First-principles data

| compound | symmetry | system | functional | remark | cell volume per atom [A^3/atom] | experiment |
|---|---|---|---|---|---|---|
| MnNiGe | P6<sub>3</sub>/mmc, no. 194 | - | LDA | - | 11.5 | - |
| Sc<sub>2</sub>Au<sub>2</sub>Zn<sub>3</sub> | C2/m, no. 12 | +2.4% biaxial strain in the (100) plane | PET-OMAD-S (machine-learned potential) | - | 17.5 | - |
| LaGaWO<sub>6</sub> | P312, no. 149 | - | GAM | - | 13.7 | - |
| beta-lead(II) oxide | - | at 4 GPa | rev-vdW-DF2 | - | 17.5 | PbO (Pbcm) at ambient pressure: volume = 19.08 Å³/atom (diffraction) |
| Rb<sub>2</sub>K<sub>2</sub>AuBr<sub>2</sub>Cl | P2/m, no. 10 | - | PBEsol | - | 36.5 | - |
| ZrPd<sub>2</sub>PtSi<sub>4</sub> | Pm, no. 6 | - | r2SCAN | - | 15.8 | - |
| cerium oxytelluride | I4/mmm, no. 139 | - | MACE-MPA-0 (machine-learned potential) | - | 21.0 | volume = 21.57 Å³/atom (diffraction) |
| BaGa<sub>2</sub>HfO<sub>6</sub> | P4/mmm, no. 123 | - | r2SCAN | - | 11.3 | - |
| TiCrP8 | C2 | - | r2SCAN | doubtful | 16.4 | - |
| Zr<sub>7</sub>Mo | P4/mmm, no. 123 | - | PBEsol | - | 20.9 | - |
| MgZrIrIn | F-43m, no. 216 | - | r2SCAN | - | 17.9 | - |
| Ca<sub>4</sub>Cu<sub>3</sub>Zn | Pmm2, no. 25 | - | SevenNet-0 (machine-learned potential) | - | 24.5 | - |
| C<sub>16</sub>H<sub>11</sub>IS | P1, no. 1 | - | r²SCAN+D4 | - | 11.5 | - |
| SrAg<sub>2</sub>GeS<sub>2</sub>Se<sub>2</sub> | C2, no. 5 | - | PET-OMAD-S (machine-learned potential) | - | 23.2 | - |
| Na<sub>4</sub>CuBr<sub>5</sub> | R3m, no. 160 | - | LDA | - | 28.6 | - |
| ZrTa<sub>3</sub>Pt<sub>2</sub>Ge<sub>4</sub> | Cm, no. 8 | - | HSE06 | - | 16.7 | - |
| rutile lead dioxide | - | +2% biaxial strain in the (001) plane | CHGNet 0.3.0 (machine-learned potential) | - | 15.1 | unstrained PbO2 (P42/mnm): volume = 13.88 Å³/atom (diffraction) |
| Mg<sub>5</sub>Zr<sub>3</sub> | I4/mmm, no. 139 | -1.5% biaxial strain in the (001) plane | MACE-MPA-0 (machine-learned potential) | - | 22.1 | - |
| GaBP<sub>2</sub> | P3m1, no. 156 | +0.8% biaxial strain in the (11-20) plane | r2SCAN | - | 16.0 | - |
| CoGa<sub>2</sub>O<sub>6</sub> | Pnnm, no. 58 | - | PBEsol | - | 10.1 | - |
| LaCuPb | P6<sub>3</sub>mc, no. 186 | +1.5% biaxial strain in the (10-10) plane | PET-OMAD-S (machine-learned potential) | - | 24.8 | - |
| IrMn<sub>7</sub> | Fm-3m, no. 225 | -1% uniaxial strain along [001] | MACE-MPA-0 (machine-learned potential) | - | 11.8 | - |
| Cd3Ga3Si2SbO14 | P321 | - | PBEsol | - | 12.1 | - |
| Ti<sub>4</sub>AlN<sub>3</sub> | P6<sub>3</sub>/mmc, no. 194 | - | PBEsol | - | 11.1 | volume = 11.33 Å³/atom (diffraction) |